Crystal & Symmetry & Case & Method & Remark & Result & experiment \\
\hline
TiSiO$_4$ & Pmn2$_1$ & - & DFT (PBE) & - & orientationally averaged effective hole mass (harmonic average) 1.782 m0 & - \\
SnSiO$_4$ & Pmn2$_1$ & - & DFT (r2SCAN) & - & orientationally averaged effective hole mass (harmonic average) 1.546 m0 & - \\
PdNi$_3$Si$_4$ & Pm & substitutional Cu impurity at the Ni site (Cu$_{Ni}$) (site 3 of 3), 1-in-12 replacement & DFT (PBEsol) & - & density of states within about 0.4 eV of the Fermi energy 0.288 states/eV per atom & - \\
Al$_2$PSb(11-20) & R3m & film 12.4 angstroms in thickness & DFT (PBE) & - & E$_{vac}$ − E$_{VBM}$ 4.88 eV & - \\
O3-type NaCrS2 & R-3m & (11-20) surface, 8.8 Å film & DFT (PBEsol) & - & surface energy 0.94 J m⁻² & - \\
CsRbCu2O4 & Amm2 & - & DFT (PBEsol) & doubtful & orientationally averaged effective hole mass (harmonic average) 2.302 m0 & - \\
Se & P3$_1$21 & substitutional Bi (Bi$_{Se}$), biaxial ε$_∥$ = -2.25% on (0001), doping level 1/27 & DFT (PBE) & - & computed gap between the highest occupied and lowest unoccupied levels 0.000 eV & - \\
Mg$_2$PCl(11-20) & P3m1 & film 5.9 angstroms in thickness & HSE06@PBE & - & E$_{vac}$ − E$_{VBM}$ 5.42 eV & - \\
TiNiSi$_4$ & R-3m & neutral Ti on the Si site (Ti$_{Si}$) (7-fold site), simulation box of 24 atoms & WC & - & density of states within about 0.4 eV of the Fermi energy 0.531 states/eV per atom & - \\
α-Bi2O3 & P21/c & (010) surface, 8.1 Å film & PBE+D4 & doubtful: it includes the strain energy of another functional's geometry & surface energy 0.58 J m⁻² & - \\
Mg$_4$S$_3$Te(11-20) & P3m1 & film 8.3 angstroms in thickness & rSCAN & - & E$_{vac}$ − E$_{VBM}$ 6.03 eV & - \\
CaMoO$_4$(001) & I4$_1$/a & film 8.3 angstroms in thickness & DFT (PBE) & doubtful: it includes the strain energy of another functional's geometry & surface energy 0.39 J m⁻² & - \\
Ge$_2$SSe & Pmc2$_1$ & sheet, N = 2 layers & rVV10 & doubtful & electron affinity 3.54 eV & - \\
chalcopyrite AgGaSe$_2$(110) & - & film 4.3 angstroms in thickness & HSE06@PBE & - & E$_{vac}$ − E$_{VBM}$ 6.70 eV & - \\
Hf2TaNbWC5 & Cm & - & DFT (r2SCAN) & - & formation enthalpy -0.75 eV/atom & - \\
W$_3$Ge$_2$Si$_4$ & C2/m & - & DFT (r2SCAN) & - & density of states within about 0.4 eV of the Fermi energy 0.128 states/eV per atom & - \\
Cd$_3$Al$_2$SnO$_8$ & Cm & - & MACE-MPA-0 (machine-learned potential) & - & bulk elastic modulus 141 GPa & - \\
MgCd2ZnO4 & P3m1 & Sb substituting for Mg, 1 in 4 & DFT (PBEsol) & - & unit cell dimension a 3.443 angstrom; lattice constant c 11.19 angstrom; mean distance between the dopant and its 4 nearest neighbours 2.105 angstrom; volumetric strain based on volume per atom 2.696 % & - \\
H$_8$AsPF$_2$ & Cm & - & r2SCAN+D3(BJ)-ATM & doubtful & orientationally averaged effective hole mass (harmonic average) 4.775 m0 & - \\
TaWS$_2$Se$_2$ & P3m1 & neutral vacant Ta site (Vac$_{Ta}$), supercell size: 24 atoms, reference: pure elements & PET-MAD-S 1.6 (machine-learned potential) & doubtful: it includes the strain energy of another functional's geometry & E$_f$ 4.30 eV & - \\
ReSTe & F-43m & - & DFT (PBE) & - & formation enthalpy -0.38 eV/atom & - \\
Ca$_2$N(11-20) & R-3m & film 3.6 angstroms in thickness & DFT (PBEsol) & - & E$_{vac}$ − E$_F$ 2.06 eV & Ca2N (R-3m): work function 3.5 eV (photoemission) \\
Mn$_2$IrPt(001) & C2/m & film 4.3 angstroms in thickness & DFT (LDA) & not the ground state & E$_{vac}$ − E$_F$ 5.02 eV & - \\
Si$_2$CGe & Pmm2 & - & DFT (PBEsol) & - & density of states within about 0.4 eV of the Fermi energy 0.135 states/eV per atom & - \\
KPd$_2$O$_3$ & R-3m & neutral vacant O site (Vac$_{O}$), supercell size: 24 atoms, reference: pure elements & DFT (LDA) & doubtful: it includes the strain energy of another functional's geometry & E$_f$ 2.84 eV & - \\
Ti$_6$BGaSi & P-6 & - & PET-OMAD-S (machine-learned potential) & - & bulk elastic modulus 132 GPa & - \\
WGe$_2$(001) & I4/mmm & film 8.2 angstroms in thickness & DFT (PBE) & - & density of states within about 0.2 eV of the Fermi energy 0.632 states/eV per atom & - \\
CdHgIr2O6 & Amm2, no. 38 & - & DFT (LDA) & doubtful: it includes the strain energy of another functional's geometry & formation enthalpy -0.90 eV/atom & - \\
Sb2SeTe2 & Pm & sheet, 1 layer & HSE06@PBE & - & computed energy gap 1.06 eV & bulk Sb2SeTe2 (alloy, R-3m): band gap 0.38 eV (4.2 K, infrared transmission) \\
Hf$_2$SnS$_6$ & C2/m & - & SevenNet-0+D3(BJ) (machine-learned potential) & - & arithmetic mean of the Voigt and Reuss shear moduli 22.34 GPa; polycrystalline Young's modulus (Hill) 56.77 GPa; polycrystalline Poisson's ratio ν (Hill average) 0.271 & - \\
Co3Al8 & C2/m & (100) surface, 12.1 Å film & DFT (PBEsol) & - & E$_{vac}$ − E$_F$ 4.08 eV & - \\
Fe$_2$CoCu(110) & Pmmm & film 8.0 angstroms in thickness & DFT (LDA) & doubtful & density of states within about 0.2 eV of the Fermi energy 1.084 states/eV per atom; degree of spin polarisation around E$_F$ -41.95 % & - \\